{"formula": "NaF5", "sg": "No. 141", "xc": "PBEsol", "hole mass (harmonic mean over directions) [m_e]": 0.756}
{"formula": "In3Ga4AlAs8", "sg": "No. 6", "case": "biaxially strained by -1% in the (010) plane", "xc": "OFR2", "volume [Å³ per atom]": 24}
{"formula": "MgBeZn4S6", "sg": "No. 8", "case": "under uniaxial strain of -1% in the [100] direction", "xc": "r2SCAN", "electron effective mass [electron masses]": 0.25}
{"formula": "Mo3Rh", "sg": "No. 223", "xc": "PBEsol", "density of states within about 0.2 eV of the Fermi level [states/eV per atom]": 1.263}
{"formula": "CrPt9Ag2", "sg": "P4/mmm", "xc": "MACE-MPA-0 (machine-learned potential)", "elastic constant C44 [GPa]": 85.65, "Poisson's ratio (Hill average)": 0.350, "longitudinal speed of sound in a polycrystal [km/s]": 4.042, "transverse speed of sound in a polycrystal [km/s]": 1.940, "elastic Debye temperature [K]": 260.0}
{"formula": "TaHf2SSe5", "sg": "No. 8", "xc": "MS-PBEl", "remark": "doubtful: it includes the strain energy of another functional's geometry", "formation energy [eV per atom]": -1.1}
{"formula": "Hf3Pt4", "sg": "No. 139", "xc": "PET-OMAD-S (machine-learned potential)", "shear modulus (Hill average) [GPa]": 64.82, "Young's modulus (Hill average) [GPa]": 171.5, "elastic constant C11 [GPa]": 204.7, "elastic constant C12 [GPa]": 145.7, "elastic constant C13 [GPa]": 123.5, "elastic constant C33 [GPa]": 260.7}
{"formula": "CoNiV2Sb4", "sg": "P312", "xc": "PET-OMat-S (machine-learned potential)", "remark": "doubtful: it relaxed to a cell whose proportions differ from the given one's by over 8%", "volume [Å³ per atom]": 18}
{"formula": "Hf2Ir2Co2InGa", "sg": "No. 115", "case": "biaxially strained by -2% in the (001) plane", "xc": "PBEsol", "calculated band gap [eV]": 0.0}
{"formula": "MnAuLi", "sg": "No. 107", "case": "moments aligned in the same direction", "xc": "PBEsol", "volume [Å³ per atom]": 15}
{"formula": "TiSHCl", "sg": "R3m", "xc": "HSE06+D3", "volume [Å³ per atom]": 15}
{"formula": "LiAgIn2Se4", "sg": "No. 82", "xc": "r2SCAN+D3(BJ)", "volume [Å³ per atom]": 27}
{"formula": "Ba5B3O9F", "sg": "Cm", "measured": "Ba5B3O9F (orthorhombic, Sr5(BO3)3F type, Pnma): optical gap = 5.42 eV (single crystal, 80 K, optical absorption)", "xc": "LDA", "calculated band gap [eV]": 3.4}
{"formula": "RbVBr6", "sg": "No. 216", "case": "under uniaxial strain of +1.5% in the [001] direction", "xc": "BLYP", "calculated smallest direct gap [eV]": 0.338}
{"formula": "AlGaS2Te", "sg": "Pmm2", "case": "+1.5% shear strain between [100] and [001]", "xc": "TM", "hole mass (harmonic mean over directions) [m_e]": 2.030}
{"formula": "Ti2NbCu12", "sg": "No. 87", "case": "10 GPa", "xc": "HSE06", "calculated band gap [eV]": 0.0}
{"formula": "MgHf4N5", "sg": "No. 71", "case": "with the lattice vectors of MgTi4N5", "xc": "HSE06", "density of states within about 0.2 eV of the Fermi level [states/eV per atom]": 0.152}
{"formula": "Na2TaVS4", "sg": "No. 174", "xc": "MS0", "remark": "doubtful: the gap is so narrow that the bands may be inverted", "hole mass (harmonic mean over directions) [m_e]": 0.592}
{"formula": "Ca2AlGaN2", "sg": "No. 51", "xc": "r2SCAN", "calculated band gap [eV]": 0.0}
{"formula": "BaSr3Pt4Te4", "sg": "C2/m", "case": "+1% uniaxial strain along [010]", "xc": "SG4", "calculated band gap [eV]": 0.0}
{"formula": "MnB2", "sg": "P6/mmm", "measured": "saturation moment per atom = 0.19 μB (per Mn atom, corrected for Mn3B4 impurity)", "xc": "vdW-DF-cx+SOC", "magnetic moment [μB per atom]": 0.0}
{"formula": "Ag3Sn5", "sg": "No. 8", "xc": "r2SCAN", "formation energy [eV per atom]": 0.2}
{"formula": "CdMnSSe", "sg": "Pmm2", "case": "spins alternating (010) planes", "xc": "revPBE0", "magnetic moment [μB per atom]": 0.0}
{"formula": "Al6N5As", "sg": "No. 146", "xc": "DD-RSH-CAM", "calculated smallest direct gap [eV]": 3.498}
{"formula": "CdCuTiSe4", "sg": "No. 82", "xc": "MACE-MPA-0 (machine-learned potential)", "remark": "doubtful: it relaxed to a cell whose proportions differ from the given one's by over 8%", "lowest optical phonon at the zone centre (negative if imaginary) [cm⁻¹]": 37.94}
{"formula": "η-AuSn4", "sg": "No. 68", "case": "under uniaxial strain of +3.6% in the [100] direction", "xc": "r2SCAN", "remark": "doubtful", "energy relative to the unstrained cell [meV/atom]": 5.466}
{"formula": "HfVF6", "sg": "No. 139", "xc": "rSCAN", "calculated band gap [eV]": 2.5}
{"formula": "Sr2CaBr6", "sg": "No. 12", "xc": "HSE06+D3", "volume [Å³ per atom]": 35}
{"formula": "BaZn2Bi2", "sg": "No. 164", "xc": "vdW-DF-C09", "remark": "doubtful: the cell is unstable against strain in DFT", "elastic constant C11 [GPa]": 74.32, "elastic constant C12 [GPa]": 25.99, "elastic constant C13 [GPa]": 30.72, "elastic constant C33 [GPa]": 61.43, "elastic constant C44 [GPa]": -7.88}
{"formula": "Ca4Bi4O8IBr3", "sg": "No. 8", "case": "(010) plane strained biaxially by -1.5%, remaining dimensions unchanged", "xc": "PBEsol", "hole mass (harmonic mean over directions) [m_e]": 1.603, "energy relative to the unstrained cell [meV/atom]": 3.551, "mean in-plane stress, positive in tension [GPa]": -1.718}
{"formula": "SrAu2Se2", "sg": "No. 15", "xc": "PBEsol", "formation energy [eV per atom]": -0.7}
{"formula": "ZrWO4", "sg": "No. 141", "xc": "PBEsol", "bulk modulus [GPa]": 287}